Calculated properties

crystal, symmetry, system, method, result, measured
Mn3Ti2N5, I4/mmm, -, r2SCAN, largest atomic magnetic moment 3.46 μ_B; net magnetization 0.00 T; abs(P(E_F)) 0.00 %; energy change from FM to the most stable non-FM ordering -90 meV per magnetic atom, -
Ta7N9, Immm, -, r2SCAN, density ρ 12.70 g/cm3; E_hull (compound itself excluded from the hull) 113 meV/atom; crystal binding energy relative to isolated atoms 7.38 eV atom⁻¹; DOS(E_F) 0.33 per eV per atom, -
Fe6AlGe(11-20) surface, P-6m2, -, r2SCAN, work function 4.1 eV, -
SrCo2Al9(10-10) surface, P6/mmm, no spin, r2SCAN, work function 3.6 eV, -
ordered Hf0.5Ti0.5O2, Pca21, -, r2SCAN, bulk modulus B_0 156 GPa, "Hf0.5Ti0.5O2 (columbite-type (alpha-PbO2), disordered cations, Pbcn): bulk modulus = 147 GPa (ceramic, 300 K, high-pressure x-ray diffraction)"
Y2PtGeH, Amm2, -, r2SCAN, V/N 18 Å3/atom, -
NaSc8TaW3C9F6, Cm, -, r2SCAN, shear modulus G 66 GPa; Young modulus 158 GPa, -
Fe2Cu, Fmmm, -, r2SCAN, V/N 12 Å3/atom, -
Mg3RuIr6ZnP6, R-3m, -, PBEsol, net spin moment 0.0 μB/atom, -
NiZr8As4Te8, R3m, -, r2SCAN, ΔH_f -1.1 eV atom⁻¹, -
Rb2BaCu4O8, C2/m, -, r2SCAN, V/N 17 Å3/atom, -
ordered Cd2Sn0.25Si0.75O4, C222, -, HSE06, computed band gap in the presence of spin-orbit coupling 2.75 eV; density ρ 6.12 g/cm3; E_hull (compound itself excluded from the hull) 57 meV/atom, -